DFT results

[vdW-DF3-opt2] Ga3AlAsBi3 in Pmm2, orthorhombic: cell volume per atom = 29.9 Å³/atom
[MS0] InAuTe2 in P1, triclinic, biaxial ε_∥ = -0.8%, (001) plane: cell volume per atom = 32.1 Å³/atom
[CAM-B3LYP+SOC] AgCuCdSiTe4 in I-4, -1% biaxial strain in the (110) plane: cell volume per atom = 30.0 Å³/atom
[LDA] wurtzite BeO in P63mc, -1% biaxial strain in the (10-10) plane: cell volume per atom = 6.6 Å³/atom [measured: unstrained BeO (P63mc): volume 6.90 Å³/atom (diffraction)]